r2SCAN+rVV10 run on C12H12N2O8U (P-1, No. 2) finished: volume = 9.7 Å³ per atom [experiment: volume = 10.22 Å³/atom (210 K, diffraction)]
r2SCAN+U run on YMo16O44 (P1) finished: onset of opposite-spin states below the top of the valence band = 0.09 eV, opposite-spin CBM relative to the overall CBM = 0.07 eV
r2SCAN shifted to the HSE06 gap run on SrLiAs (Pnma, No. 62) finished: a-axis refractive index at 589 nm = 3.33, refractive index n along [010] at λ = 589 nm = 3.18, real part of the refractive index for E ∥ c at 589 nm = 3.19
r2SCAN+rVV10 run on YRb2P2S7 (C2, No. 5) finished: avg. Bader charge (Rb) = 0.84 e, avg. Bader charge (Y) = 2.05 e, avg. Bader charge (P) = 1.52 e, avg. Bader charge (S) = -0.97 e